Calculated properties

Calculations on Th2Rh2Cd (P4/mbm) with rev-vdW-DF2 yield a volume of 23 Å³/atom.
With HSE06+D3, we obtain for cesium lead bromide (CsPbBr3) (Pnma) a volume of 36 Å³/atom. When it is measured, the volume is 39.83 Å³/atom (diffraction).
Calculations on Ti4Re3Ni (P4/mmm) with DFT (r2SCAN) yield a volume of 15 Å³/atom.
With hybrid DFT (HSE06), we obtain for Ca3W2O9 (R-3c) a volume of 12 Å³/atom.
Calculations on Tm2Mn2O7 (Fd-3m) with DFT (r2SCAN) yield a volume of 11 Å³/atom.
With DFT (r2SCAN), we obtain for Zr8O3N (C2/m) a volume of 16 Å³/atom.
Calculations on NaCaNdF6 (P3) with DFT (r2SCAN) yield a volume of 13 Å³/atom.
With r2SCANh, we obtain for CaHfN2 (R-3m) a volume of 13 Å³/atom.
With r2SCAN+rVV10, we obtain for KAlTe2 (I4/mcm) a volume of 32 Å³/atom.
Calculations on ordered Mg0.125Zn0.875Se (F-43m) with DFT (r2SCAN) yield a volume of 23 Å³/atom.
Calculations on Sc2(SO4)(SeO3)2 (P21/c) (nonmagnetic calculation) with r2SCAN+rVV10 yield a volume of 14 Å³/atom.
With DFT (r2SCAN), we obtain for TiWC2 (R-3m) a volume of 10 Å³/atom.
With DFT (r2SCAN), we obtain for Sr3Zn4 (Immm) a volume of 29 Å³/atom.
Calculations on TlGdSe2 (R-3m) with DFT (r2SCAN) yield a volume of 30 Å³/atom.
Calculations on AgCuZnSnTe4 (I-4) with DFT (r2SCAN) yield a volume of 30 Å³/atom.
With r2SCAN+rVV10, we obtain for Cu7Ag3 (P4/mmm) a volume of 13 Å³/atom.
With r2SCAN+rVV10, we obtain for SnTe (R3m) a volume of 32 Å³/atom. Experiment gives SnTe (Fm-3m) a volume of 31.45 Å³/atom (diffraction).
With r2SCANh, we obtain for sodium niobate (NaNbO3) (R3c) a volume of 12 Å³/atom. In the lab, it shows a volume of 11.93 Å³/atom (84 K, diffraction).
With DFT (r2SCAN), we obtain for Sc6SeS5 (C2/m) a volume of 18 Å³/atom.
With DFT (r2SCAN), we obtain for Ag2GaAlS4 (I-4) a volume of 21 Å³/atom.
With DFT (r2SCAN), we obtain for CsZnScS3 (Cmcm) a volume of 25 Å³/atom.
With DFT (r2SCAN), we obtain for ordered Ti2Ga2.5Al0.5 (P4/m) a volume of 16 Å³/atom.
With DFT (r2SCAN), we obtain for SrTaN2 (R-3m) a volume of 13 Å³/atom.
Calculations on ordered Mg0.25Cd0.5Zn0.25Te (I-4) with DFT (r2SCAN) yield a volume of 33 Å³/atom.
With r2SCAN+rVV10, we obtain for Zr2(PO4)2(SeO4) (Pc) a volume of 15 Å³/atom.
With DFT (r2SCAN), we obtain for Föppl-structure lithium peroxide a volume of 8 Å³/atom. In experiments on it, the volume is 8.37 Å³/atom (diffraction).
Calculations on LaY2Ge4 (Immm) with DFT (r2SCAN) yield a volume of 23 Å³/atom.
With r2SCAN+rVV10, we obtain for Bi2OS2 (C2/m) a volume of 23 Å³/atom.
With DFT (r2SCAN), we obtain for Hf8ON2 (C2/m) a volume of 17 Å³/atom.
Calculations on BiSb3Te6 (R3m) with r2SCAN+rVV10 yield a volume of 33 Å³/atom.
With r2SCAN+U, we obtain for CuGaTeO6 (P42nm) a volume of 10 Å³/atom.
With DFT (r2SCAN), we obtain for YIn7 (Fm-3m) a volume of 26 Å³/atom.